DFT results

- GeO2 (space group I41/amd, no. 141): PBE+D3 E_f -1.6 eV atom⁻¹; vs observed: GeO2 (phase not stated): formation enthalpy -580 kJ/mol (298 K)
- zinc blende AlN, -0.8% (110) biaxial strain: PET-OMAD-S (machine-learned potential) atomic volume 10 Å³ per atom; vs observed: unstrained AlN (P63mc): volume 10.43 Å³/atom (diffraction)